DFT results

PBE0@PBE run on Zn5HgTe6 [P3m1, #156] finished: calculated lowest direct bandgap = 1.785 eV
r2SCANh run on Ta3VO10 [Pm, #6], under biaxial strain of +1.5% in the (100) plane finished: calculated lowest direct bandgap = 2.656 eV
GLLB-SC run on Pb2Ti4O9F2 [C2/m, #12], strained +3.38% in shear between [010] and [100] finished: calculated lowest direct bandgap = 4.403 eV
HSE06 run on InBNP [P3m1, #156] finished: calculated lowest direct bandgap = 0.696 eV
r2SCAN run on Ga3Al3As5Sb [P3m1], +2% biaxial strain in the (0001) plane finished: calculated lowest direct bandgap = 0.203 eV
HSE06+D3(BJ) run on Ge4SnSiN8 [R3m, #160], under biaxial strain of -0.5% in the (0001) plane finished: calculated lowest direct bandgap = 2.828 eV
HSE06@PBE run on Ga7AlP3As5 [Pm, #6], (001) biaxial strain, ε∥ = +2%, ε⊥ = 0 finished: calculated lowest direct bandgap = 1.439 eV
HSE06@PBE run on willemite-II Si3N4 [I-43d] finished: calculated lowest direct bandgap = 5.670 eV [experiment: Si3N4 (c (cubic), Fd-3m): band gap 4.8 eV]
PBEsol run on layered lithium niobite finished: calculated lowest direct bandgap = 1.618 eV
HSE06@PBE run on GaAl3P3As [Cm, #8], under biaxial strain of +2% in the (001) plane finished: calculated lowest direct bandgap = 2.246 eV
GW (G₀W₀@PBE) run on Y2GaAlN4 [P2/m, #10] finished: calculated lowest direct bandgap = 1.774 eV
HSE06@PBE run on beta-TaNO [P21/c], -1.2% uniaxial strain along [001] finished: calculated lowest direct bandgap = 3.442 eV [experiment: unstrained TaNO (P21/c): smallest direct gap 2.67 eV (powder, optical)]
HSE06 run on PbHg4SeTe4 [R3m] finished: calculated lowest direct bandgap = 0.219 eV
LDA run on tetragonal stannous oxide finished: calculated lowest direct bandgap = 1.974 eV [experiment: smallest direct gap 2.5 eV]
HSE06@PBE run on wurtzite magnesium telluride [P6_3mc, #186], under biaxial strain of -3% in the (10-10) plane finished: calculated lowest direct bandgap = 3.141 eV [experiment: unstrained MgTe (β, wurtzite, P63mc): band gap 3.49 eV (direct)]
HSE06 run on Sc2O3 [R-3c], +2% uniaxial strain along [0001] finished: calculated lowest direct bandgap = 6.180 eV [experiment: unstrained Sc2O3 (Ia-3): band gap 6.3 eV]
r2SCAN run on cadmium metastannate [R32, #155] finished: calculated lowest direct bandgap = 1.178 eV [experiment: CdSnO3 (Pnma): band gap 3.0 eV (powder)]
HSE06 run on Hf2TiS3Se3 [Cm, #8] finished: calculated lowest direct bandgap = 1.064 eV
GW (G₀W₀@LDA) run on CsCl-type CsI [Pm-3m] finished: calculated lowest direct bandgap = 5.673 eV [experiment: band gap 6.2 eV]
rev-vdW-DF2 run on iodine(V) oxide [P2_1/c, #14] finished: calculated lowest direct bandgap = 2.604 eV
HSE06@PBE run on In5AlP6 [P-4m2], +2.4% uniaxial strain along [001] finished: calculated lowest direct bandgap = 1.316 eV
r2SCAN run on wurtzite lithium bromide, -4.5% uniaxial deformation along [1-100] finished: calculated lowest direct bandgap = 5.540 eV [experiment: unstrained LiBr (NaCl structure, Fm-3m): band gap 7.6 eV]
HSE06@PBE run on MgPb2Zn5Te8 [P3m1], on the lattice of MgCd2Zn5Te8 finished: calculated lowest direct bandgap = 1.123 eV
PBEsol run on hafnium orthosilicate [F-43m, #216], under 1.5 GPa finished: calculated lowest direct bandgap = 4.941 eV